Computed values

zinc-blende BN / HSE06 / computed smallest direct gap: 10.52 eV; vs experimental value: BN (hexagonal (h-BN), P63/mmc): smallest direct gap 6.4 eV (film, 300 K, photocurrent spectroscopy)